First-principles data

According to DFT (PBEsol), Ir3PtSi4 in P4/mmm has a minimum optical phonon frequency ω_min at the Γ point (imaginary modes negative) of 13.63 cm-1. According to PET-MAD-S 1.6 (machine-learned potential), MgSnAs₂ in Pna2₁ has a bulk elastic modulus of 52 GPa. At the r2SCAN meta-GGA level, AgGa₄AlTe₈ in P4̄2m shows a theoretical direct band gap of 0.666 eV. According to r2SCAN meta-GGA, MgSc2Zn in P4mm has a unit-cell edge length a of 3.161 angstrom, a c lattice constant of 8.434 angstrom, a volumetric mass density of 3.540 g cm⁻³ and a mean NN distance of 2.933 angstrom. At the DFT (PBEsol) level, Mg₂Si₂PSb₃ in C2 (remark: doubtful) shows an average high-frequency dielectric constant of 12.58 and an orientationally averaged refractive index in the long-wavelength limit of 3.547. In experiments on SrAgAs (P63/mmc), the volume is 24.55 Å³/atom (diffraction). According to PET-OMat-S (machine-learned potential), SrAgAs in P6̄m2 has a volume of 25.9 Å³/atom. When SiC (phase not stated) is measured, the Debye temperature is 1200 K (298 K). At the DFT (PBEsol) level, SiC in I2₁2₁2₁ shows an elastic-constant Debye temperature TD of 921.2 K. According to MACE-MPA-0 (machine-learned potential), Cu₂SiS₃ in Imm2 (biaxially strained by -0.75% in the (010) plane) has an energy difference ΔE with respect to the unstrained lattice of 0.865 meV/atom and an average in-plane stress (σxx + σyy)/2 (tensile > 0) of -1.048 GPa. At the DFT (PBEsol) level, Sr₂Al₃Ga₅S₁₄ in P1 shows an enthalpy of formation of -1.07 eV per atom. At the optB86b-vdW level, In2BiTe in R-3m shows an enthalpy of formation of -0.11 eV per atom. At the DFT-LDA level, Nb₂PtPd in I4/mmm (cell parameters taken from Nb₂PtNi) shows a density of electronic states g(E) within roughly 0.2 eV on either side of the Fermi level of 0.609 states/eV per atom and a mean carrier speed at the Fermi energy of 6.008 10⁵ m/s. At the SevenNet-0 (machine-learned potential) level, Pd2RhIn3 in P-3m1 (remark: without LO-TO splitting) shows a top zone-centre optical mode of 151 cm-1.